First-principles data

Calculations on a neutral Cd self-interstitial in orthorhombic Cd8S7Se (Pmm2, orthorhombic) (32-atom cell) with CAM-B3LYP (remark: doubtful) yield a calculated largest eigenvalue gap in the neighborhood of the Fermi level of 2.392 eV.

With optB86b-vdW, we obtain for Pb at the Sb position (site 2 of 4) in trigonal Bi2Sb4Te9 (P3m1, trigonal) (1 in 12) a calculated largest eigenvalue gap in the neighborhood of the Fermi level of 0.219 eV and a calculated energy separation between the highest filled and lowest empty states of 0.000 eV.

With MS0, we obtain for Ga at the Si position in high-temperature BaSiO3 (1 in 8) a calculated largest eigenvalue gap in the neighborhood of the Fermi level of 4.348 eV and a calculated energy separation between the highest filled and lowest empty states of 0.604 eV.

Calculations on monoclinic Sn2Pt2S7Te (Cm, monoclinic) with B3LYP yield a calculated largest eigenvalue gap in the neighborhood of the Fermi level of 1.618 eV and a calculated energy separation between the highest filled and lowest empty states of 1.618 eV.

Calculations on a neutral interstitial O atom in cubic Fr2AgSbCl6 (Fm-3m, cubic) (30-atom cell) with DD-r2SCANH yield a calculated largest eigenvalue gap in the neighborhood of the Fermi level of 2.865 eV, a calculated energy separation between the highest filled and lowest empty states of 2.865 eV, a net magnetic moment of the simulation cell (spin only) of 2 μB and a maximum local spin moment of 1.761 μB.

Calculations on a neutral P-on-In antisite (site 1 of 2) in orthorhombic In2GaP3 (Pmn21, orthorhombic) (24-atom cell) with HSE12 (remark: doubtful) yield a calculated largest eigenvalue gap in the neighborhood of the Fermi level of 0.700 eV.

Calculations on Al at the Zn position (site 1 of 2) in trigonal MgCdZn2Se4 (P3m1, trigonal) (1 in 8) with HSE yield a calculated largest eigenvalue gap in the neighborhood of the Fermi level of 1.796 eV and a calculated energy separation between the highest filled and lowest empty states of 0.000 eV.

With HSE, we obtain for NaGeP (P3m1) a calculated largest eigenvalue gap in the neighborhood of the Fermi level of 1.228 eV and a calculated energy separation between the highest filled and lowest empty states of 1.228 eV.

With DD-r2SCANH, we obtain for Se substituting for Te (next to 3 Hg and 1 Mg) in MgHg2STe2 (Cm) (1 in 12) a calculated largest eigenvalue gap in the neighborhood of the Fermi level of 0.924 eV and a calculated energy separation between the highest filled and lowest empty states of 0.924 eV.

With HSE12s, we obtain for a sheet of Cu2SnCl6 a calculated largest eigenvalue gap in the neighborhood of the Fermi level of 2.963 eV and a calculated energy separation between the highest filled and lowest empty states of 2.489 eV.

With optB88-vdW, we obtain for rhombohedral La3BiO6 (R-3, rhombohedral) a calculated largest eigenvalue gap in the neighborhood of the Fermi level of 2.919 eV and a calculated energy separation between the highest filled and lowest empty states of 2.919 eV.

With HSE12s+SOC, we obtain for orthorhombic In2AlP3 (C2221, orthorhombic) a calculated largest eigenvalue gap in the neighborhood of the Fermi level of 2.213 eV and a calculated energy separation between the highest filled and lowest empty states of 2.213 eV.

Calculations on a neutral Te vacancy (site 2 of 3) in trigonal Cd2STe (P3m1, trigonal) (36-atom cell) with HSE yield a calculated largest eigenvalue gap in the neighborhood of the Fermi level of 1.001 eV and a calculated energy separation between the highest filled and lowest empty states of 1.001 eV.

Calculations on H at the O position (site 2 of 2) in tetragonal YBiV2O8 (I-4m2, tetragonal) (4.17% H) with GW (G0W0 from r2SCAN) yield a calculated largest eigenvalue gap in the neighborhood of the Fermi level of 2.460 eV and a calculated energy separation between the highest filled and lowest empty states of 2.460 eV. Measurements on undoped Bi0.5Y0.5VO4 (alloy, I41/amd) find a band gap of 2.7 eV (diffuse reflectance onset).

With r2SCAN50, we obtain for InAlPSb (Pmc21) a calculated largest eigenvalue gap in the neighborhood of the Fermi level of 3.122 eV and a calculated energy separation between the highest filled and lowest empty states of 3.122 eV.

Calculations on Re substituting for Bi (site 1 of 2) in rhombohedral BaBiO3 (R-3) (1 in 6) with DFT-LDA yield a calculated largest eigenvalue gap in the neighborhood of the Fermi level of 1.141 eV and a calculated energy separation between the highest filled and lowest empty states of 1.141 eV.

With r2SCAN+D3(BJ)+SOC, we obtain for Ge at the P position (site 3 of 6) in triclinic In5Al2NP6 (P1, triclinic) (1 in 12) a calculated largest eigenvalue gap in the neighborhood of the Fermi level of 0.564 eV and a calculated energy separation between the highest filled and lowest empty states of 0.000 eV.

With DD-RSH-CAM, we obtain for a neutral Se vacancy (site 2 of 2) in orthorhombic ZrSSe (Pmn21, orthorhombic) (24-atom cell) (remark: doubtful: the moment doesn't fit the electron count, so bands are partly filled on this k-mesh) a calculated largest eigenvalue gap in the neighborhood of the Fermi level of 0.430 eV, a calculated energy separation between the highest filled and lowest empty states of 0.000 eV, a net magnetic moment of the simulation cell (spin only) of 1.5 μB and a maximum local spin moment of 0.232 μB. In the lab, ZrSSe (P-3m1) shows a band gap of 1.46 eV (single crystal, n-type, approximate).

With AM05, we obtain for N substituting for O (site 1 of 2) in Li2H4O2BrI (Pmm2) (1 in 8) a calculated largest eigenvalue gap in the neighborhood of the Fermi level of 3.641 eV and a calculated energy separation between the highest filled and lowest empty states of 0.225 eV.

With HSE, we obtain for Cd at the In position in rock-salt InN (1 in 16) a calculated largest eigenvalue gap in the neighborhood of the Fermi level of 0.767 eV and a calculated energy separation between the highest filled and lowest empty states of 0.000 eV. In the lab, InN (phase not stated) shows a band gap of 0.7 eV (298 K, low doping, approximate).

Calculations on a neutral interstitial O atom in cubic MnCr2Se4 (Fd-3m, cubic) (28-atom cell) with SCAN yield a calculated largest eigenvalue gap in the neighborhood of the Fermi level of 0.720 eV and a calculated energy separation between the highest filled and lowest empty states of 0.720 eV.

Calculations on Se at the Te position in orthorhombic K2HgTe2 (Ibam, orthorhombic) (1 in 12) with HSE yield a calculated largest eigenvalue gap in the neighborhood of the Fermi level of 1.978 eV and a calculated energy separation between the highest filled and lowest empty states of 1.978 eV.

Calculations on rhombohedral Cd3ZnS3Te (R3m, rhombohedral) with DD-r2SCANH yield a calculated largest eigenvalue gap in the neighborhood of the Fermi level of 1.940 eV and a calculated energy separation between the highest filled and lowest empty states of 1.940 eV.

With B1WC, we obtain for trigonal Al6P3AsSb2 (P3m1, trigonal) a calculated largest eigenvalue gap in the neighborhood of the Fermi level of 0.976 eV and a calculated energy separation between the highest filled and lowest empty states of 0.976 eV.